Calculated properties

delta3-molybdenum mononitride, (0001) in-plane biaxial strain of -0.5%
functional: MACE-MPA-0 (machine-learned potential)
remark: doubtful
average volume per atom: 9.9 Å³/atom
measured: unstrained MoN (P63mc): volume = 10.01 Å³/atom (diffraction)

NaPb3 (space group Pm-3m)
functional: LDA (VWN)
remark: doubtful
Fermi velocity averaged over the Fermi surface: 5.961 10⁵ m/s

monoclinic SnGe4Si7 (space group Cm, #8)
functional: LDA
calculated energy band gap: 0.00 eV

6H-zinc sulfide, (0001) in-plane biaxial strain of -1.5%
functional: PBE
average volume per atom: 19.7 Å³/atom
measured: unstrained ZnS (8-layer polytype, P63mc): volume = 19.71 Å³/atom (diffraction)